DFT results

crystal & symmetry & measured & functional & remark & formation energy [eV/atom] \\
\hline
L12 LuPt$_3$ & Pm-3m, cubic & - & PBE & - & -1.02 \\
tetragonal Sr$_3$Cu$_2$Sc$_2$O$_5$S$_2$ & I4/mmm, tetragonal & - & B3LYP & - & -2.68 \\
Heusler Ni$_2$MnSn & Fm-3m, cubic & formation enthalpy = -118.8 kJ/mol (298 K, direct reaction calorimetry) & PET-OMATPES (a learned potential that was trained on r2SCAN), at its own relaxed structure and not DFT's & - & -0.28 \\
strontianite (SrCO3) & Pnma & formation enthalpy = -1220.1 kJ/mol (298 K) & LDA & - & -2.60 \\
half-Heusler HfCoSb & - & - & r2SCAN+D4 & - & -0.70 \\
CsNbB2O6 & Pmn21 & - & HSE06 & - & -2.61 \\
orthorhombic HgSO$_4$ & Pmn2$_1$, orthorhombic & formation enthalpy = -707.4 kJ/mol (powder, standard thermochemical table) & r2SCAN+D4 & - & -1.18 \\
PbFeO(BO3) & Pnma & - & revPBE & - & -1.54 \\
orthorhombic Ba$_2$SiO$_4$ & Pnma, orthorhombic & formation enthalpy = -2297 kJ/mol (298 K, calorimetry) & optB86b-vdW & - & -3.19 \\
A-type Pr$_2$O$_3$ & P-3m1, trigonal & formation enthalpy = -1810 kJ/mol (powder, 298.15 K, assessed solution calorimetry) & r2SCAN0 & - & -3.62 \\
monoclinic LiAlSi$_2$O$_6$ & C2/c, monoclinic & formation enthalpy = -3046 kJ/mol (α-spodumene, 298 K) & HSE06 & - & -2.90 \\
monoclinic Ba$_3$Ta$_2$Se$_9$ & P2$_1$/c, monoclinic & - & RPBE & it relaxed far from the starting structure & -1.24 \\
wurtzstannite Cu$_2$CdGeS$_4$ & - & - & HSE06 & - & -0.54 \\
tetragonal NaBH$_4$ & P4$_2$/nmc, tetragonal & NaBH4 (Fm-3m): formation enthalpy = -183 kJ/mol (298 K) & BLYP & - & -0.38 \\
tetragonal TbB$_4$ & P4/mbm, tetragonal & - & vdW-DF3-opt2 & - & -0.63 \\
kagome Fe$_3$Sn$_2$ & R-3m, rhombohedral & - & rVV10 & - & 0.06 \\
KTaO3 & Pm-3m & formation enthalpy = -1408 kJ/mol (perovskite, powder, calorimetry) & LAK & - & -3.01 \\
tetragonal Na$_3$WO$_4$Cl & P4/nmm, tetragonal & - & r2SCAN & - & -2.29 \\
monoclinic BaGa$_4$Se$_7$ & Pc, monoclinic & - & r2SCAN-L & - & -0.98 \\
tetragonal ThOTe & P4/nmm, tetragonal & - & PBE & - & -2.61 \\
Pb3Bi(PO4)3 & Cc & - & PBEsol & - & -1.96 \\
gamma-Ni$_2$SiO$_4$ & - & formation enthalpy = -1390 kJ/mol (powder, 298.15 K) & HSEsol & - & -2.15 \\
Cs3Bi2Br9 & P-3m1 & - & r2SCAN & - & -1.43 \\
triclinic KAg$_2$SbS$_3$ & P-1, triclinic & - & vdW-DF-cx & - & -0.46 \\
orthorhombic Cr$_7$C$_3$ & - & formation enthalpy = -149.2 kJ/mol (298 K, adiabatic oxygen combustion calorimetry) & vdW-DF-cx & - & -0.19 \\
orthorhombic Ba$_2$InSbSe$_5$ & Cmc2$_1$, orthorhombic & - & r2SCAN & - & -1.38 \\
ThSi2 & P6/mmm & formation enthalpy = -174.1 kJ/mol (hexagonal, 298 K) & vdW-DF-cx & - & -0.66 \\
zinc-blende CdTe & - & formation enthalpy = -103 kJ/mol, or -0.533 eV/atom (298 K) & optB86b-vdW & - & -0.37 \\
CaF2 & Fm-3m & formation enthalpy = -1219.6 kJ/mol (fluorite, 298 K) & rev-vdW-DF2 & - & -4.09 \\
NbFeSb half-Heusler & - & - & r2SCAN & - & -0.26 \\
rock-salt NaCl & - & formation enthalpy = -411.15 kJ/mol, or -2.1307 eV/atom (halite, 298 K) & BLYP & - & -1.93 \\
monoclinic NaH$_3$Se$_2$O$_6$ & P2$_1$/c, monoclinic & formation enthalpy = -1316.6 kJ/mol (single crystal, 298.15 K, solution/reaction calorimetry) & HSE06+D3 & - & -1.07 \\